Ru2ZnSn [P4/mmm] was studied in r²SCAN, where its volume equals 15 Å³/atom. Within MACE-MPA-0 (machine-learned potential), trigonal Cu3PtNiCo [No. 156] (1 + 1 superlattice) is found to have a volume of 12 Å³/atom. Within GGA-PBEsol, PdPtSi2 [P21/m] (1 + 1 superlattice) is found to have a volume of 15 Å³/atom. tetragonal PbZrBa2O6 [No. 123] (2 + 2 superlattice) was studied in GGA-PBEsol, where its volume equals 15 Å³/atom. 4H-zinc sulfide was studied in Stillinger-Weber (force field), where its volume equals 20 Å³/atom. When it is measured, the volume is 19.81 Å³/atom (4-layer polytype, diffraction). orthorhombic ordered Ta0.5Nb0.5N [No. 51] was studied in GGA-PBE, where its volume equals 11 Å³/atom. Within MEAM (force field), tetragonal MnCo2Fe [No. 123] is found to have a volume of 11 Å³/atom. Within GGA-PBE, hexagonal Ti6BSi2 [No. 189] is found to have a volume of 15 Å³/atom. Experiment gives it a volume of 14.86 Å³/atom (diffraction). Pd2Ni2SeSTe2 [P3m1] (2 + 2 superlattice) was studied in GGA-PBE, where its volume equals 18 Å³/atom. orthorhombic TaTiSiGe [No. 25] was studied in AM05, where its volume equals 16 Å³/atom. Within GGA-PBE, CuAu-ordered GaAs0.5P0.5 is found to have a volume of 22 Å³/atom. rhombohedral ordered In0.5Al0.25Ga0.25Sb [No. 160] (1 + 1 superlattice) was studied in PBE+D3(BJ), where its volume equals 32 Å³/atom. Within PBE+D3(BJ), CuAu-ordered GaAs0.5Sb0.5 [No. 115] is found to have a volume of 26 Å³/atom. Within MACE-MPA-0 (machine-learned potential), orthorhombic W2Ta [No. 69] is found to have a volume of 17 Å³/atom. Within AM05, monoclinic AgLiF [No. 12] (2 + 2 superlattice) is found to have a volume of 14 Å³/atom. niobium (Nb) was studied in GGA-PBE, where its volume equals 18 Å³/atom. When it is measured, the volume is 18.56 Å³/atom (diffraction).